Calculations on Cu₂MoO₄ [I4̄2d, tetragonal] with r2SCAN+U yield a volume of 13.4 Å³/atom.

In the lab, Bi2Fe4O9 (Pbam) shows a volume of 13.34 Å³/atom (diffraction). With r2SCAN+U, we obtain for mullite-type Bi₂Fe₄O₉ a volume of 13.7 Å³/atom.

With r²SCAN, we obtain for Er₂CoB₆ [P4/mbm, tetragonal] a volume of 10.3 Å³/atom.

Calculations on HgPtTe2Cl2 [P3121] with r2SCAN+rVV10 yield a volume of 27.1 Å³/atom.

With r²SCAN, we obtain for CeSbNTe2 [R-3m] a volume of 27.1 Å³/atom.

Measurements on Bi13O20 (I23) find a volume of 16.32 Å³/atom (diffraction). With r²SCAN, we obtain for Bi₁₃O₂₀ [I23, cubic] a volume of 16.7 Å³/atom.

Calculations on Zn₃Ni₁₃O₁₆ [Im3̄m, cubic] with r2SCAN+U yield a volume of 9.2 Å³/atom.

With HSE, we obtain for KP₃ [P1, triclinic] a volume of 29.9 Å³/atom.

Calculations on BaCu₃S₃ [P6₃/mmc, hexagonal] (NM calculation) with r2SCAN+rVV10 yield a volume of 19.0 Å³/atom.

Calculations on Zr2NbBeB5 [P3m1] with r²SCAN yield a volume of 10.2 Å³/atom.

Calculations on In₂BiTe [R3̄m, rhombohedral] with r²SCAN yield a volume of 30.4 Å³/atom.

Calculations on K₄ZnGa₁₂P₁₀ [I4̄3m, cubic] with r²SCAN yield a volume of 20.6 Å³/atom.

Calculations on Y₂AlMoO₆ [P2₁/c, monoclinic] with r2SCAN+U yield a volume of 11.3 Å³/atom.

With r²SCAN, we obtain for antifluorite Be₂Si (NM calculation) a volume of 12.3 Å³/atom.

With r²SCAN, we obtain for CaLa₃Rh₄O₁₄ [Pmma, orthorhombic] a volume of 12.7 Å³/atom.

With r2SCAN+rVV10, we obtain for KNaCuAsSe₄ [I4̄, tetragonal] a volume of 25.9 Å³/atom.

With r²SCAN, we obtain for Mg2Sn(CN2)N2 [P-3m1] a volume of 10.9 Å³/atom.

With r2SCAN+D4, we obtain for WAs₂Te₂ [R3m, rhombohedral] a volume of 25.9 Å³/atom.

With r2SCANh, we obtain for MgZn₂BeS₄ [I4̄2m, tetragonal] a volume of 18.8 Å³/atom.

With r2SCAN+rVV10, we obtain for Sc₅Os₂In₄ [Pbam, orthorhombic] a volume of 20.3 Å³/atom.

With r2SCAN+rVV10, we obtain for Li₂Cd₃GeTe₃SeS₂ [P1, triclinic] a volume of 26.6 Å³/atom.

Calculations on Zn2MnO3 [Cmc21] with HSE yield a volume of 12.4 Å³/atom.

In the lab, GeTe (Fm-3m) shows a volume of 27.16 Å³/atom (diffraction). Calculations on GeTe [Cmc2₁, orthorhombic] with r2SCAN+D4 yield a volume of 28.1 Å³/atom.

With r²SCAN, we obtain for Sr₂CeO₄ [Pnma, orthorhombic] a volume of 16.1 Å³/atom.

With r2SCAN+rVV10, we obtain for LiSrBeSi [Cmcm, orthorhombic] a volume of 20.9 Å³/atom.

With r²SCAN, we obtain for Zr₇B₁₀S₂ [P3̄m1, trigonal] a volume of 11.8 Å³/atom.

In the lab, MoO3 (Pnma) shows a volume of 12.68 Å³/atom (diffraction). Calculations on MoO₃ [Pbcn, orthorhombic] with HSE yield a volume of 14.1 Å³/atom.

With r²SCAN, we obtain for VMoC2 [P63/mmc] a volume of 9.6 Å³/atom.

With r²SCAN, we obtain for Sc₄O₃ [Pm3̄m, cubic] a volume of 12.7 Å³/atom.

With r2SCAN+rVV10, we obtain for Mg₂GeS₄ [Pnma, orthorhombic] a volume of 20.3 Å³/atom.

Calculations on Y5PdAu4Ga30 [P4/m] with r²SCAN yield a volume of 19.0 Å³/atom.

Calculations on beta-CaB₄O₇ with r²SCAN yield a volume of 8.1 Å³/atom.